Computed values

GGA-PBEsol run on Ag3Zn3Ga2 (Amm2, orthorhombic), Al atom occupying a Zn lattice site (site 1 of 2), substituted fraction x = 1/12 finished: length of lattice vector a = 4.803 Å, lattice parameter b = 5.591 Å, cell length c = 9.352 Å, mean distance between the dopant and its 12 nearest neighbours = 2.823 Å, change in cell volume per atom = 0.751 %
GGA-PBE run on InGaPAs (Pmm2, orthorhombic), Sn atom occupying an In lattice site, substituted fraction x = 1/8 finished: length of lattice vector a = 4.146 Å, lattice parameter b = 4.144 Å, cell length c = 5.886 Å, mean distance between the dopant and its 4 nearest neighbours = 2.618 Å, change in cell volume per atom = 1.122 %
DFT-LDA run on Li2SrGeS4 (I-42m, tetragonal), Sb atom occupying a Ge lattice site, doped at 1 in 4, biaxially strained by +0.8% in the (001) plane finished: length of lattice vector a = 6.505 Å, cell length c = 7.622 Å, mean distance between the dopant and its 4 nearest neighbours = 2.454 Å, change in cell volume per atom = 1.489 %
GGA-PBEsol run on potassium arsenide (P6_3/mmc, hexagonal) finished: length of lattice vector a = 5.724 Å, cell length c = 10.14 Å [measured: a = 5.78, c = 10.22 Å (D0_18)]
GGA-PBEsol run on YCuZnP2 (P3m1, trigonal) finished: length of lattice vector a = 3.921 Å, cell length c = 6.455 Å
PBE+D3(BJ) run on Sn2SSeTe2 (P3m1), Bi substituting for Te (site 2 of 2), 25% Bi finished: length of lattice vector a = 3.944 Å, cell length c = 12.37 Å, mean distance between the dopant and its 3 nearest neighbours = 2.925 Å, change in cell volume per atom = 1.740 %
GGA-PBEsol run on In2NP (P3m1, trigonal) finished: length of lattice vector a = 3.814 Å, cell length c = 6.367 Å, ρ = 5.685 g/cm3, mean nearest-neighbor separation = 2.263 Å, shortest interatomic distance = 2.161 Å
GGA-PBE run on GaAlO3 (R-3, rhombohedral) finished: length of lattice vector a = 4.936 Å, cell length c = 13.41 Å
GGA-PBEsol run on calcium diantimonide (P2_1/m, monoclinic) finished: length of lattice vector a = 4.594 Å, lattice parameter b = 4.237 Å, cell length c = 8.665 Å [measured: a = 4.741, b = 4.182, c = 9.073 Å (monoclinic CaSb2 type, powder XRD, on the paper's own axes)]
r2SCAN meta-GGA run on In2AlP3 (P3m1), Mg substituting for In (site 1 of 2), 1 in 8 finished: length of lattice vector a = 4.044 Å, cell length c = 10.06 Å, mean distance between the dopant and its 4 nearest neighbours = 2.495 Å, change in cell volume per atom = -0.603 %
r2SCAN meta-GGA run on K3BaSe2Cl (P4/mmm, tetragonal), S atom occupying a Cl lattice site, substituted fraction x = 1/4 finished: length of lattice vector a = 6.525 Å, cell length c = 6.455 Å, mean distance between the dopant and its 6 nearest neighbours = 3.122 Å, change in cell volume per atom = -0.039 %
rev-vdW-DF2 run on Ti2Se3Te (P3m1), As substituting for Se (site 3 of 3), 1 in 12 finished: length of lattice vector a = 3.574 Å, cell length c = 12.76 Å, mean distance between the dopant and its 3 nearest neighbours = 2.523 Å, change in cell volume per atom = 1.284 %
GGA-PBEsol run on Cd3HgTe4 (R3m, rhombohedral), Cl atom occupying a Te lattice site (site 4 of 4), substituted fraction x = 1/16 finished: length of lattice vector a = 4.607 Å, cell length c = 44.98 Å, mean distance between the dopant and its 4 nearest neighbours = 2.880 Å, change in cell volume per atom = 0.408 %
r2SCAN meta-GGA run on LaBiFe2O6 (R3, rhombohedral), Ni atom occupying a Fe lattice site (site 2 of 2), substituted fraction x = 1/6 finished: length of lattice vector a = 5.570 Å, cell length c = 13.50 Å, mean distance between the dopant and its 6 nearest neighbours = 2.023 Å, change in cell volume per atom = -1.035 %
GGA-PBE run on TaNb2AsP2 (Cm, monoclinic), Si atom occupying a P lattice site (site 3 of 4), substituted fraction x = 1/12 finished: length of lattice vector a = 12.02 Å, lattice parameter b = 3.395 Å, cell length c = 10.15 Å, mean distance between the dopant and its 6 nearest neighbours = 2.596 Å, change in cell volume per atom = 0.285 %
r²SCAN+rVV10 run on graphite (C) (P63/mmc), Li substituting for C (site 1 of 2), 2.08% Li (remark: doubtful: the cell's symmetry or starting geometry may have kept it from a lower structure) finished: length of lattice vector a = 2.483 Å, cell length c = 6.640 Å, mean distance between the dopant and its 3 nearest neighbours = 1.698 Å, change in cell volume per atom = 1.644 %